{"formula": "Sr4BiPI2", "sg": "P2/m, no. 10", "xc": "r²SCAN+rVV10", "V/N [Å³ per atom]": 37.2}
{"formula": "Ag7PbF12", "sg": "Cm, no. 8", "xc": "DFT (r2SCAN)", "Ag 4d projected DOS at the Fermi level (states/eV per Ag atom)": 0.44, "Pb 6s projected DOS at the Fermi level (states/eV per Pb atom)": 0.002, "Pb 6p projected DOS at the Fermi level (states/eV per Pb atom)": 0.017, "F 2p projected DOS at the Fermi level (states/eV per F atom)": 0.12}
{"formula": "Cs2Np3O8(SeO3)2", "sg": "P-1, no. 2", "xc": "r²SCAN+U", "principal EFG component V_zz at the Cs site [×10²¹ V/m²]": -6.62, "asymmetry parameter η of the Cs EFG tensor": 0.66, "absolute value of eQV_zz/h at the cesium nucleus [MHz]": 0.549, "highest-frequency Cs NQR line [MHz]": 0.112, "principal EFG component V_zz at the Se site [×10²¹ V/m²]": -35.4, "asymmetry parameter η of the Se EFG tensor": 0.11}
{"formula": "CaYAg2", "sg": "P4/mmm, no. 123", "xc": "DFT (r2SCAN)", "lightness in the CIE L*a*b* color space": 73, "CIELAB red-green coordinate a*": -6, "CIE 1976 b* coordinate": 11, "CIELAB chroma C*": 13}
{"formula": "Cu2InGe", "sg": "P21/m", "xc": "DFT (r2SCAN)", "heat of formation [eV per atom]": 0.04}
{"formula": "CHF2KO4S2", "sg": "P2_1/c, no. 14", "xc": "r²SCAN+rVV10 shifted to the HSE06 gap", "absorption threshold for vertical transitions at α = 1 μm⁻¹ [eV]": 6.71, "calculated offset of the absorption onset above the band gap [eV]": 0.02, "absorption threshold for vertical transitions at α = 10 μm⁻¹ [eV]": 6.71, "direct absorption coefficient at 589 nm [per μm]": 0.00, "ideal solar conversion efficiency of a 0.5 micron thick PV cell without phonon-assisted absorption [%]": 0.0}
{"formula": "NaPuF4", "sg": "P4/mmm, no. 123", "xc": "r²SCAN+U", "energy above the convex hull [meV/atom]": 7, "D_calc [g/cc]": 6.58}
{"formula": "RbAc2US6", "sg": "R3, no. 146", "xc": "r²SCAN+rVV10 shifted to the HSE06 gap", "ordinary refractive index at 589 nm": 2.32, "real part of the refractive index for E ∥ c at 589 nm": 2.30}
{"formula": "NiAu2Zn", "sg": "Fm-3m, no. 225", "xc": "DFT (r2SCAN)", "Ni 3d electron count per atom (filled states)": 9.0, "DOS-weighted average of E − E_F over occupied Ni 3d states [eV]": -1.08, "Au 5d electron count per atom (filled states)": 9.8, "DOS-weighted average of E − E_F over occupied Au 5d states [eV]": -4.92, "Zn 3d electron count per atom (filled states)": 10, "DOS-weighted average of E − E_F over occupied Zn 3d states [eV]": -7.74}
{"formula": "Ba2Pd3ZnGe4", "sg": "P-4m2, no. 115", "xc": "DFT (r2SCAN)", "Ba 5p electron count per atom (filled states)": 6.0, "DOS-weighted average of E − E_F over occupied Ba 5p states [eV]": -13.16, "Pd 4d electron count per atom (filled states)": 9.3, "DOS-weighted average of E − E_F over occupied Pd 4d states [eV]": -3.26, "Zn 3d electron count per atom (filled states)": 10, "DOS-weighted average of E − E_F over occupied Zn 3d states [eV]": -7.35}
{"formula": "CuRe2O8 (cupric perrhenate)", "sg": "P-1, no. 2", "xc": "r²SCAN+U+rVV10", "energy separation between the spin-up and spin-down valence band maxima [eV]": 0.30, "energy separation between the spin-up and spin-down conduction band minima [eV]": 1.55}
{"formula": "Sr2Au3Ga4Sn", "sg": "P-4m2, no. 115", "xc": "DFT (r2SCAN)", "Bader partial charge averaged over Sr sites [e]": 1.42, "Bader partial charge averaged over Au sites [e]": -1.17, "Bader partial charge averaged over Ga sites [e]": 0.19, "Bader partial charge averaged over Sn sites [e]": -0.07}
{"formula": "SrGaSbO5", "sg": "C2/c, no. 15", "case": "121Sb Mössbauer spectrum", "xc": "DFT (r2SCAN)", "Sb isomer shift relative to InSb [mm/s]": 8.65, "quadrupole coupling eQV_zz at the Sb site [mm/s]": -1.00, "principal EFG component V_zz at the Sb site [×10²¹ V/m²]": 2.29, "asymmetry parameter η of the Sb EFG tensor": 0.26}
{"formula": "C5H11NO2", "sg": "P21/c", "xc": "r²SCAN+rVV10", "V/N [Å³ per atom]": 8.1, "experimental value": "volume 8.79 Å³/atom (100 K, diffraction)"}
{"formula": "BaCaAu3", "sg": "Cmcm, no. 63", "xc": "DFT (r2SCAN)", "V/N [Å³ per atom]": 27.1}
{"formula": "NbPd2Se3", "sg": "P2_1/m, no. 11", "xc": "r²SCAN+rVV10", "⟨V_Bader⟩(Pd) [Å3]": 17.9, "⟨V_Bader⟩(Nb) [Å3]": 13.1, "⟨V_Bader⟩(Se) [Å3]": 25.6}